9R-BaMnO3 (R-3m) / PBEsol (remark: not the ground state) / magnetic moment per atom 0.6 Bohr magnetons per atom
scheelite-type NaO₄I, +1.5% biaxial strain in the (001) plane / PET-OMAD-S+D3(BJ) (machine-learned potential) / mean atomic volume 14 Å3/atom; vs lab value: unstrained NaO4I (I41/a): volume = 14.18 Å³/atom (diffraction)
ordered Ge₀.₅₆₂₅Si₀.₄₃₇₅ (Pm), +2.4% biaxial strain in the (100) plane / PBEsol / distance from silicon to the furthest atom in its first coordination sphere 2.464 Å / out-of-plane strain normal to (100) -1.220 %
Al₃PAs₂ (I4̄m2) / PBEsol (remark: without LO-TO splitting) / maximum zone-center phonon frequency (no LO-TO splitting) 423 cm-1